Simulation summary

Ti$_{2}$CrIr$_{2}$CuAl$_{2}$ in P$\bar{4}$m2 was studied in r2SCAN, where its log moment slope with log volume equals 2.12 and its hydrostatic bulk modulus equals 184 GPa. Co$_{2}$SbTe in P$\bar{6}$m2 was studied in r2SCAN, where its log moment slope with log volume equals 1.30 and its hydrostatic bulk modulus equals 86.2 GPa. Measurements on BaFeO3 (Pm-3m) find a bulk modulus of 120 GPa (powder X-ray diffraction in a diamond-anvil cell to 50 GPa). Within r2SCAN+U, cubic BaFeO$_{3}$ in Pm$\bar{3}$m is found to have a log moment slope with log volume of 0.27 and a hydrostatic bulk modulus of 149 GPa. TiPdP in Pnma was studied in r2SCAN, where its log moment slope with log volume equals 3.09 and its hydrostatic bulk modulus equals 169 GPa. Within r2SCAN, LaZr$_{2}$Zn$_{9}$ in R$\bar{3}$m is found to have a log moment slope with log volume of 0.45 and a hydrostatic bulk modulus of 96.8 GPa. Within r2SCAN, YAg3F7 in Cm is found to have a log moment slope with log volume of -0.01 and a hydrostatic bulk modulus of 58.4 GPa. YScCr$_{2}$Si$_{2}$C in Cm was studied in r2SCAN, where its log moment slope with log volume equals 2.60 and its hydrostatic bulk modulus equals 107 GPa. Within r2SCAN, CaLa$_{4}$Zn in P4/mmm is found to have a log moment slope with log volume of 1.45 and a hydrostatic bulk modulus of 25.9 GPa.